PET-OMat-S (machine-learned potential) gives KMn4As3 (space group P4/mmm, #123) (remark: doubtful: it relaxed to a cell whose proportions differ from the given one's by over 8%) an elastic modulus C44 of 22.17 GPa, a polycrystalline Poisson's ratio ν (Hill average) of 0.246, a longitudinal sound speed in the polycrystalline material of 3.769 km/s, an aggregate shear-wave velocity V_S of 2.187 km/s and an elastic Debye temperature θ_D of 271.0 K.
PET-OMat-S (machine-learned potential) predicts that α-TiCu4 has an elastic modulus C44 of 76.57 GPa, a polycrystalline Poisson's ratio ν (Hill average) of 0.343, a longitudinal sound speed in the polycrystalline material of 5.028 km/s, an aggregate shear-wave velocity V_S of 2.456 km/s and an elastic Debye temperature θ_D of 352.4 K.
SevenNet-l3i5 (machine-learned potential) predicts that NaLiHfTeO6 (space group R3, #146) has an elastic modulus C44 of 11.04 GPa, a polycrystalline Poisson's ratio ν (Hill average) of 0.323, a longitudinal sound speed in the polycrystalline material of 4.139 km/s, an aggregate shear-wave velocity V_S of 2.116 km/s and an elastic Debye temperature θ_D of 301.1 K.
SevenNet-l3i5 (machine-learned potential) gives Ag3Ni3Al (space group R3m, #160) an elastic modulus C44 of 22.63 GPa, a polycrystalline Poisson's ratio ν (Hill average) of 0.381, a longitudinal sound speed in the polycrystalline material of 4.019 km/s, an aggregate shear-wave velocity V_S of 1.762 km/s and an elastic Debye temperature θ_D of 242.3 K.
DFT (PBEsol) predicts that ordered NaIn0.5Ga0.5Te2 (space group I-42m, #121) has an elastic modulus C44 of -0.79 GPa.
SevenNet-0 (machine-learned potential) predicts that CMn2 (space group P-3m1, #164) has an elastic modulus C44 of 84.10 GPa, a polycrystalline Poisson's ratio ν (Hill average) of 0.353, a longitudinal sound speed in the polycrystalline material of 7.293 km/s, an aggregate shear-wave velocity V_S of 3.479 km/s and an elastic Debye temperature θ_D of 536.1 K.
EAM (force field) predicts that Pt8Zr (space group I4/mmm) has an elastic modulus C44 of 40.38 GPa, a polycrystalline Poisson's ratio ν (Hill average) of 0.430, a longitudinal sound speed in the polycrystalline material of 3.587 km/s, an aggregate shear-wave velocity V_S of 1.259 km/s and an elastic Debye temperature θ_D of 169.2 K.
PET-OMat-S (machine-learned potential) predicts that LiCrTe2 (space group P-3m1, #164) has an elastic modulus C44 of 40.25 GPa, a polycrystalline Poisson's ratio ν (Hill average) of 0.180, a longitudinal sound speed in the polycrystalline material of 3.981 km/s, an aggregate shear-wave velocity V_S of 2.486 km/s and an elastic Debye temperature θ_D of 285.5 K.
DFT (PBEsol) gives ZnHg2STe2 (space group P3m1) an elastic modulus C44 of 14.35 GPa, a polycrystalline Poisson's ratio ν (Hill average) of 0.364, a longitudinal sound speed in the polycrystalline material of 3.018 km/s, an aggregate shear-wave velocity V_S of 1.395 km/s and an elastic Debye temperature θ_D of 151.8 K.
PET-OMat-S (machine-learned potential) predicts that CsNa2Bi (space group R-3m, #166) has an elastic modulus C44 of 3.59 GPa, a polycrystalline Poisson's ratio ν (Hill average) of 0.207, a longitudinal sound speed in the polycrystalline material of 2.143 km/s, an aggregate shear-wave velocity V_S of 1.303 km/s and an elastic Debye temperature θ_D of 122.3 K.
PET-MAD-S 1.6 (machine-learned potential) predicts that Zr2ZnC (space group P6_3/mmc, #194) has an elastic modulus C44 of 41.12 GPa, a polycrystalline Poisson's ratio ν (Hill average) of 0.261, a longitudinal sound speed in the polycrystalline material of 5.557 km/s, an aggregate shear-wave velocity V_S of 3.159 km/s and an elastic Debye temperature θ_D of 407.6 K.
MACE-MPA-0 (machine-learned potential) predicts that Cd6BeTe7 (space group R3m, #160) has an elastic modulus C44 of 10.54 GPa, a polycrystalline Poisson's ratio ν (Hill average) of 0.350, a longitudinal sound speed in the polycrystalline material of 3.108 km/s, an aggregate shear-wave velocity V_S of 1.493 km/s and an elastic Debye temperature θ_D of 153.3 K.
PET-OMAD-S (machine-learned potential) gives SnZn4Te5 (space group R-3m, #166) an elastic modulus C44 of 28.52 GPa, a polycrystalline Poisson's ratio ν (Hill average) of 0.307, a longitudinal sound speed in the polycrystalline material of 3.585 km/s, an aggregate shear-wave velocity V_S of 1.893 km/s and an elastic Debye temperature θ_D of 218.2 K.
DFT-LDA predicts that TiV2Mn (space group Fm-3m, #225) has an elastic modulus C44 of 30.18 GPa, a polycrystalline Poisson's ratio ν (Hill average) of 0.393, a longitudinal sound speed in the polycrystalline material of 6.355 km/s, an aggregate shear-wave velocity V_S of 2.669 km/s and an elastic Debye temperature θ_D of 388.9 K.
MACE-MPA-0 (machine-learned potential) gives NaInSnTe4 (space group I-4, #82) an elastic modulus C44 of 11.81 GPa, a polycrystalline Poisson's ratio ν (Hill average) of 0.294, a longitudinal sound speed in the polycrystalline material of 2.331 km/s, an aggregate shear-wave velocity V_S of 1.258 km/s and an elastic Debye temperature θ_D of 123.5 K.
PET-MAD-S 1.6 (machine-learned potential) predicts that Ti6CuP2 (space group P-62m, #189) has an elastic modulus C44 of 94.31 GPa, a polycrystalline Poisson's ratio ν (Hill average) of 0.269, a longitudinal sound speed in the polycrystalline material of 7.059 km/s, an aggregate shear-wave velocity V_S of 3.967 km/s and an elastic Debye temperature θ_D of 533.5 K.
PET-OMat-S (machine-learned potential) predicts that Mn6ZnSn (space group P-6m2, #187) (remark: not the ground state) has an elastic modulus C44 of 56.98 GPa, a polycrystalline Poisson's ratio ν (Hill average) of 0.303, a longitudinal sound speed in the polycrystalline material of 4.393 km/s, an aggregate shear-wave velocity V_S of 2.337 km/s and an elastic Debye temperature θ_D of 328.9 K.
PET-OMAD-S (machine-learned potential) gives Cs2TlAlCl6 (space group P4/mmm, #123) an elastic modulus C44 of 4.43 GPa, a polycrystalline Poisson's ratio ν (Hill average) of 0.303, a longitudinal sound speed in the polycrystalline material of 2.865 km/s, an aggregate shear-wave velocity V_S of 1.524 km/s and an elastic Debye temperature θ_D of 162.1 K.
GFN1-xTB (tight binding) predicts that InGa2Al3P6 (space group P3m1) has an elastic modulus C44 of 27.59 GPa, a polycrystalline Poisson's ratio ν (Hill average) of 0.296, an estimated Vickers hardness (empirical correlation) of 5.050 GPa, a longitudinal sound speed in the polycrystalline material of 5.993 km/s, an aggregate shear-wave velocity V_S of 3.227 km/s and an elastic Debye temperature θ_D of 380.2 K.
DFT-LDA predicts that rock-salt InAs (space group Fm-3m) (at 1 GPa) has an elastic modulus C44 of 19.93 GPa, a polycrystalline Poisson's ratio ν (Hill average) of 0.323, a longitudinal sound speed in the polycrystalline material of 4.186 km/s, an aggregate shear-wave velocity V_S of 2.141 km/s and an elastic Debye temperature θ_D of 256.5 K. As measured, InAs (F-43m) at ambient pressure has a Poisson's ratio of 0.282 (isotropic average of measured elastic constants), a longitudinal speed of sound of 4.28 km/s and a transverse speed of sound of 2.35 km/s. As measured, InAs (sphalerite, F-43m) at ambient pressure has a Debye temperature of 249 K.
PET-OMAD-S (machine-learned potential) gives Pd3Cu2 (space group R-3m, #166) an elastic modulus C44 of 49.93 GPa, a polycrystalline Poisson's ratio ν (Hill average) of 0.355, a longitudinal sound speed in the polycrystalline material of 4.780 km/s, an aggregate shear-wave velocity V_S of 2.263 km/s and an elastic Debye temperature θ_D of 319.1 K.
PET-OMAD-S (machine-learned potential) gives WPt5 (space group P-62m, #189) an elastic modulus C44 of 58.10 GPa, a polycrystalline Poisson's ratio ν (Hill average) of 0.376, a longitudinal sound speed in the polycrystalline material of 4.195 km/s, an aggregate shear-wave velocity V_S of 1.871 km/s and an elastic Debye temperature θ_D of 255.0 K.
PET-OMat-S (machine-learned potential) predicts that Ba3PbS4 (space group P4/mmm, #123) has an elastic modulus C44 of 17.61 GPa, a polycrystalline Poisson's ratio ν (Hill average) of 0.259, a longitudinal sound speed in the polycrystalline material of 3.942 km/s, an aggregate shear-wave velocity V_S of 2.248 km/s and an elastic Debye temperature θ_D of 234.0 K.
SevenNet-0 (machine-learned potential) predicts that Hf4NiGa (space group P4/mcc, #124) has an elastic modulus C44 of 28.66 GPa, a polycrystalline Poisson's ratio ν (Hill average) of 0.396, a longitudinal sound speed in the polycrystalline material of 3.535 km/s, an aggregate shear-wave velocity V_S of 1.466 km/s and an elastic Debye temperature θ_D of 185.2 K.
MACE-MPA-0 (machine-learned potential) gives Ni5Au2Sb (space group I4/mmm, #139) an elastic modulus C44 of 70.58 GPa, a polycrystalline Poisson's ratio ν (Hill average) of 0.353, a longitudinal sound speed in the polycrystalline material of 4.314 km/s, an aggregate shear-wave velocity V_S of 2.054 km/s and an elastic Debye temperature θ_D of 286.9 K.
PET-OMAD-S (machine-learned potential) predicts that WCrO6 (space group P4/nmm, #129) has an elastic modulus C44 of 22.49 GPa, a frequency of the highest optical mode at Γ in the computed cell of 1129 cm^-1, a polycrystalline Poisson's ratio ν (Hill average) of 0.177, a longitudinal sound speed in the polycrystalline material of 4.899 km/s, an aggregate shear-wave velocity V_S of 3.069 km/s and an elastic Debye temperature θ_D of 417.2 K.
MACE-MPA-0 (machine-learned potential) gives ScInTe2 (space group R-3m, #166) an elastic modulus C44 of 21.95 GPa, a polycrystalline Poisson's ratio ν (Hill average) of 0.218, a longitudinal sound speed in the polycrystalline material of 3.108 km/s, an aggregate shear-wave velocity V_S of 1.866 km/s and an elastic Debye temperature θ_D of 195.2 K.
SevenNet-l3i5 (machine-learned potential) predicts that Eu3Mg4Y (space group P4/mmm, #123) has an elastic modulus C44 of 18.15 GPa and a polycrystalline Poisson's ratio ν (Hill average) of 0.346.
PET-OMat-S (machine-learned potential) predicts that MnAgTl2Te4 (space group I-42m, #121) has an elastic modulus C44 of 13.29 GPa, a polycrystalline Poisson's ratio ν (Hill average) of 0.366, a longitudinal sound speed in the polycrystalline material of 2.564 km/s, an aggregate shear-wave velocity V_S of 1.180 km/s and an elastic Debye temperature θ_D of 119.4 K.
PET-MAD-S 1.6 (machine-learned potential) predicts that AlB4N5 (space group I-4, #82) has an elastic modulus C44 of 329.9 GPa, a polycrystalline Poisson's ratio ν (Hill average) of 0.198, an estimated Vickers hardness (empirical correlation) of 41.24 GPa, a longitudinal sound speed in the polycrystalline material of 14.40 km/s, an aggregate shear-wave velocity V_S of 8.838 km/s and an elastic Debye temperature θ_D of 1544 K.
SevenNet-0+D3(BJ) (machine-learned potential) gives ordered Mg0.5Zn0.5Se0.25Te0.75 (space group P3m1, #156) an elastic modulus C44 of 10.98 GPa, a polycrystalline Poisson's ratio ν (Hill average) of 0.366, a longitudinal sound speed in the polycrystalline material of 3.674 km/s, an aggregate shear-wave velocity V_S of 1.692 km/s and an elastic Debye temperature θ_D of 185.0 K.
PET-MAD-S 1.6+D3(BJ) (machine-learned potential) gives GaBN2 (space group P-4m2, #115) an elastic modulus C44 of 204.5 GPa, a polycrystalline Poisson's ratio ν (Hill average) of 0.234, an estimated Vickers hardness (empirical correlation) of 27.07 GPa, a longitudinal sound speed in the polycrystalline material of 9.752 km/s, an aggregate shear-wave velocity V_S of 5.744 km/s and an elastic Debye temperature θ_D of 936.2 K.